Calculated properties

According to HSE06, orthorhombic SnV<sub>5</sub> in No. 65 has a volume of 14.2 Å³/atom.
At the PBEsol level, tetragonal disilicon carbide in No. 119 shows a volume of 12.8 Å³/atom.
According to PBEsol0, spinel nickel orthogermanate (+2% biaxial strain in the (001) plane) has a volume of 9.9 Å³/atom.
According to rev-vdW-DF2, tetragonal HfInNY<sub>2</sub> in No. 123 has a volume of 20.4 Å³/atom.
According to PBEsol, SiC in I212121 has a volume of 10.9 Å³/atom. In the lab, SiC (R3m) shows a volume of 10.33 Å³/atom (diffraction).
At the HSE06 level, trigonal CMo<sub>2</sub> in No. 164 shows a volume of 12.2 Å³/atom.
According to AM05, hexagonal magnesium boronitride in No. 176 has a volume of 10.1 Å³/atom. Measurements on Mg3BN3 (P63/mmc) find a volume of 12.46 Å³/atom (diffraction).
According to HSE06, Mo4CoP in I422 has a volume of 13.6 Å³/atom.
According to LAK, tetragonal B<sub>2</sub>Ir<sub>2</sub>LaN in No. 139 has a volume of 13.1 Å³/atom.
At the PET-OMat-S (machine-learned potential) level, Rb2VBr4I2 in C2/m shows a volume of 37.5 Å³/atom.
According to HSE06, rhombohedral BaCdGaPd in No. 160 (+2% uniaxial strain along [0001]) has a volume of 27.2 Å³/atom.
At the HSE06 level, orthorhombic Co<sub>3</sub>Fe<sub>2</sub>Ga<sub>2</sub>Rh in No. 69 shows a volume of 12.6 Å³/atom.